Ba2Zn2B6O13 (P-1): theory against experiment

### Volume
| source | value | notes |
|---|---|---|
| expt. | 12.04 Å³/atom | 300 K, diffraction |
| r2SCAN | 12.2 Å³/atom | calculated |
| r²SCAN+rVV10 | 11.79 Å³/atom | calculated |